At the HSE06 level, rhombohedral Al₂In₃SbAs₄ [R3m] shows an atomic volume of 27.4 Å³ per atom.
At the HSE12s level, tetragonal In₂B₂P₃As [P4̄m2] shows an atomic volume of 18.2 Å³ per atom.
At the LDA level, CSi11 [Pmm2] shows an atomic volume of 17.8 Å³ per atom.
Experiment gives CuGaO2 (R-3m) at ambient pressure a volume of 11.32 Å³/atom (diffraction). At the r²SCAN level, alpha-copper gallium oxide (at 7.5 GPa) shows an atomic volume of 10.4 Å³ per atom.
According to PBEsol, Sn2Ge2SSe3 [R3m] (-0.75% uniaxial strain along [11-20]) (remark: doubtful: it relaxed to a cell whose proportions differ from the given one's by over 8%) has an atomic volume of 23.3 Å³ per atom.
As measured, MgO (Fm-3m) has a volume of 9.34 Å³/atom (diffraction). At the LDA level, rhombohedral MgO (magnesia) [R3m] shows an atomic volume of 11.6 Å³ per atom.
At the PET-OMat-S (machine-learned potential) level, hexagonal Ca₂ZnTe₃ (calcium zinc telluride) [P6₃22] shows an atomic volume of 30.5 Å³ per atom.
At the r2SCAN+D3(BJ)-ATM level, tetragonal Zr-Ta-Cu-Au compound Zr₄Ta₄CuAu₃ [I4mm] shows an atomic volume of 18.6 Å³ per atom.
At the HISS level, Na2LiAg2AuC6 [C2] shows an atomic volume of 20.1 Å³ per atom.
According to PBEsol, rhombohedral ordered SrTe₀.₂₅Se₀.₇₅ [R3̄m] has an atomic volume of 31.2 Å³ per atom.
According to HSE06, rhombohedral Sr-Pd-Zn compound Sr₂PdZn [R3m] has an atomic volume of 34.1 Å³ per atom.
According to MACE-MPA-0 (machine-learned potential), orthorhombic BaSrMgSb₂ (barium strontium magnesium antimonide) [Cmc2₁] has an atomic volume of 35.9 Å³ per atom.
At the r²SCAN level, tetragonal Al₄N₂PAs [I4̄] shows an atomic volume of 15.0 Å³ per atom.
According to r²SCAN, GaAlS2Se [Cm] has an atomic volume of 23.1 Å³ per atom.
According to LDA+U, hexagonal CsNdS₂ (cesium neodymium sulfide) [P6₃/mmc] (at 3 GPa) has an atomic volume of 27.3 Å³ per atom.
At the r²SCAN level, CdIrNiPb [F-43m] shows an atomic volume of 16.9 Å³ per atom.
According to PBEsol, monoclinic GaAlTe₃ (gallium aluminum telluride) [Cc] has an atomic volume of 31.0 Å³ per atom.
At the SevenNet-0 (machine-learned potential) level, tetragonal Sc₂Rh₄Cu₂B (scandium rhodium copper boride) [I4/mmm] shows an atomic volume of 14.1 Å³ per atom.
According to WC, cubic Cs₂LiBiBr₆ (cesium lithium bismuth bromide) [Fm3̄m] has an atomic volume of 34.4 Å³ per atom.
At the r²SCAN level, K3TaS2Se2 [Fmm2] shows an atomic volume of 31.2 Å³ per atom.
At the PET-OMat-S (machine-learned potential) level, trigonal AgSnGaF₆ (silver tin gallium fluoride) [P312] (at 10 GPa) shows an atomic volume of 13.7 Å³ per atom.
When unstrained SnO (P4/nmm) is measured, the volume is 17.46 Å³/atom (diffraction). At the LDA level, orthorhombic SnO (stannous oxide) [Pmn2₁] (-1% biaxial strain in the (001) plane) (remark: doubtful: it relaxed to a cell whose proportions differ from the given one's by over 8%) shows an atomic volume of 16.9 Å³ per atom.
According to optB88-vdW, IrPt2 [I4/mmm] has an atomic volume of 15.4 Å³ per atom.
When KTaO3 (Pm-3m) is measured, the volume is 12.69 Å³/atom (298 K, diffraction). At the PET-OMat-S (machine-learned potential) level, cubic KTaO₃ (potassium tantalum oxide) [Pm3̄m] (started as P4mm) shows an atomic volume of 13.1 Å³ per atom.
At the LDA level, cubic Mo-Nb compound MoNb [Fd3̄m] shows an atomic volume of 16.0 Å³ per atom.
At the LDA level, hexagonal Ir₂B₃ (iridium boride) [P6₃/mmc] shows an atomic volume of 9.8 Å³ per atom.
As measured, unstrained Ru2Ge3 (P-4c2) has a volume of 14.76 Å³/atom (diffraction). According to PBEsol, tetragonal Ru₂Ge₃ (ruthenium germanide) [P4̄c2] (+1.5% biaxial strain in the (001) plane) has an atomic volume of 15.3 Å³ per atom.
At the PBEsol level, monoclinic InBiS (indium bismuth sulfide) [P2₁/m] shows an atomic volume of 28.6 Å³ per atom.
According to PBEsol, tetragonal ScGaAlN₃ (scandium gallium aluminum nitride) [I4mm] (+3% biaxial strain in the (110) plane) has an atomic volume of 10.1 Å³ per atom.
At the HSE06 level, monoclinic Ga₄InAlP₂Sb₄ [Cm] shows an atomic volume of 27.0 Å³ per atom.
According to PBEsol, monoclinic Pb₃Sn₂HgTe₆ (lead tin mercury telluride) [C2/m] has an atomic volume of 31.5 Å³ per atom.
At the PBEsol level, GaAlN2 [R-3m] (at 1.5 GPa) shows an atomic volume of 8.8 Å³ per atom.